Calculated properties

| Crystal | Space group | Case | Method | Remark | Result | experiment |
|---|---|---|---|---|---|---|
| ordered Sn0.5Si0.5O2 | Cmmm | - | rigid-ion Morse (force field) | - | V/N 10 A^3/atom | - |
| SiO2 | Pna2_1 | ε_[001] = +3.6%, uniaxial | PBEsol | - | V/N 15 A^3/atom | unstrained SiO2 (P3221): volume = 12.58 Å³/atom (298 K, diffraction) |
| InGa2AlSb4 | Pm | - | PET-OMAD-S (machine-learned potential) | - | incompressibility 48 GPa | - |
| CrGe2Se3 | Immm | - | SevenNet-l3i5 (machine-learned potential) | - | V/N 21 A^3/atom | - |
| Ta3Nb4VN8 | Cm | +2.4% biaxial strain in the (001) plane | PBEsol | - | V/N 11 A^3/atom | - |
| t-Te | - | at a pressure of 2 GPa | PBE+D3(BJ) | - | ΔV/V0 -4.851 % | - |
| MgYLuO4 | I4mm | - | PBEsol | - | V/N 11 A^3/atom | - |
| Sb2S2Te | I4_1md | - | r2SCAN+D3(BJ) | - | unit cell dimension a 6.752 angstrom; c-axis lattice parameter 14.06 angstrom; mass per unit volume 4.509 g/cm^3; mean nearest-neighbour (NN) spacing 2.558 angstrom | - |
| AgSr2CBr | P4/mmm | - | PET-OMAD-S (machine-learned potential) | without LO-TO splitting | top zone-centre optical mode 656 cm⁻¹ | - |
| ordered In0.5Al0.5Bi | Amm2 | - | r2SCAN | without LO-TO splitting | top zone-centre optical mode 169 cm⁻¹ | - |
| Si3C | R3m | ε_[0001] = -3%, uniaxial | PBEsol | - | lowest optical phonon frequency at Γ (imaginary shown as negative) 136.2 cm⁻¹ | - |
| Na3NbO8 | I-42m | - | PBE | - | V/N 13 A^3/atom | - |
| LiAgCu | Imma | - | SevenNet-0 (machine-learned potential) | without LO-TO splitting | top zone-centre optical mode 297 cm⁻¹ | - |
| ordered Ge1.5Si1.5N4 | R3 | - | PBE | doubtful | hole eff. mass (directional harmonic avg.) 1.524 m₀ | - |
| PtPdTe2Se2 | Pm | - | PBEsol | - | formation energy from the elements -0.4 eV per atom | - |
| Na2HgI4 | I-4 | -1% (001) biaxial strain | PBE | - | me* 0.69 m₀ | - |
| Si4Ge3 | C2/m | - | LAK | doubtful: it includes the strain energy of another functional's geometry | formation energy from the elements 0.6 eV per atom | - |
| CuFeSeTe | Pmm2 | +1.6% (001) biaxial strain | rev-vdW-DF2 | - | average DOS within approximately ±0.4 eV of the Fermi level 0.407 states/eV per atom; highest spin moment of any atom 2.878 Bohr magnetons; strain-induced change in total energy 2.070 meV per atom; average in-plane stress (tensile positive) 1.075 GPa | - |
| HfGeO4 | P-4m2 | at a pressure of 3 GPa | PBE | - | unit cell dimension a 3.440 angstrom; c-axis lattice parameter 5.391 angstrom; mass per unit volume 8.202 g/cm^3; mean nearest-neighbour (NN) spacing 1.950 angstrom; average distance from the Ge site to its 4 nearest neighbors 1.924 angstrom | - |
| CaZnO2 | R3m | - | rigid-ion Morse (force field) | - | V/N 15 A^3/atom | - |
| gamma-Ge3N4 | Fd-3m | ε_[110] = -1%, uniaxial | LDA | - | me* 0.39 m₀ | - |
| ordered CoGe0.4Si0.6 | C2/m | +0.75% (001) biaxial strain | PBEsol | - | unit cell dimension a 12.83 angstrom; unit-cell parameter b 3.887 angstrom; c-axis lattice parameter 4.777 angstrom; mass per unit volume 7.812 g/cm^3; mean nearest-neighbour (NN) spacing 2.343 angstrom; shortest Ge–neighbor distance in the first coordination shell 2.322 angstrom | - |
| TiV2NbO8 | C2/m | - | PBEsol | doubtful: it includes the strain energy of another functional's geometry | formation energy from the elements -2.8 eV per atom | - |
| calcite-type LuBO3 | - | -1% (0001) biaxial strain | r2SCAN | - | εzz (z normal to the (0001) plane) 1.237 % | - |
| WSe3 | P4/ncc | - | PBE | doubtful: it includes the strain energy of another functional's geometry | formation energy from the elements -0.1 eV per atom | - |
| pyrite-type ZnSe2 | Pa-3 | - | PBEsol | - | unit cell dimension a 6.243 angstrom; mass per unit volume 6.096 g/cm^3; mean nearest-neighbour (NN) spacing 2.460 angstrom; shortest Zn–neighbor distance in the first coordination shell 2.621 angstrom; maximum first-shell bond length around zinc 2.621 angstrom | a = 6.293 Å |
| Ti4Fe2O | C2/m | +1.5% (001) biaxial strain | PW91 | doubtful | average DOS within approximately ±0.2 eV of the Fermi level 0.953 states/eV per atom | - |
| WCo | R-3m | - | r2SCAN | - | average DOS within approximately ±0.2 eV of the Fermi level 0.867 states/eV per atom; Fermi velocity averaged over the Fermi surface 4.599 10⁵ m/s; spin polarization ratio near the Fermi energy -15.91 %; highest spin moment of any atom 1.564 Bohr magnetons | - |
| WO3 | Pm-3m | -2.4% uniaxial strain along [111] | r2SCAN | - | V/N 14 A^3/atom | unstrained WO3 (P21/c): volume = 13.22 Å³/atom (diffraction) |
| Sr2H2ClBr | P4mm | - | PBEsol | - | incompressibility 40 GPa | - |
| ordered Sn0.5Ge0.5 | Imm2 | +2% (010) biaxial strain | LDA | - | calculated band gap 0.0 eV | - |
| K2Ca2AsSb | P4mm | - | PBE | doubtful | hole eff. mass (directional harmonic avg.) 3.195 m₀ | - |